compound; symmetry; functional; atomic volume [Å^3/atom]; expt.
LaMg₄Zn₂; Cmmm; DFT-r2SCAN; 22.7; -
Ti₂NiGa; P4/mmm; DFT-r2SCAN; 14.4; -
C₁₅H₁₀BrHgI₂N₃O; P2₁/m; r²SCAN+rVV10; 12.9; -
TlAc(SeO₄)₂; C2/m; DFT-r2SCAN; 18.3; -
Sc6NS2; P21/c; DFT-r2SCAN; 18.0; -
AlTaCl₈; Cmcm; r²SCAN+rVV10; 26.7; -
LaCdSbO; P4/nmm; DFT-r2SCAN; 23.1; -
C₅H₆N₂O₃; P2₁/c; r²SCAN+rVV10; 9.0; volume 10.14 Å³/atom (290 K, diffraction)
Fe₃Pt₂; P4/mmm; DFT-r2SCAN; 13.5; -
Sc₄SnAsTe₂; P2/m; DFT-r2SCAN; 24.4; -
Ca₃Al₂Sn₃; Pnma; DFT-r2SCAN; 26.9; -
Sr₃Au₃Al₂; Cmcm; DFT-r2SCAN; 25.8; -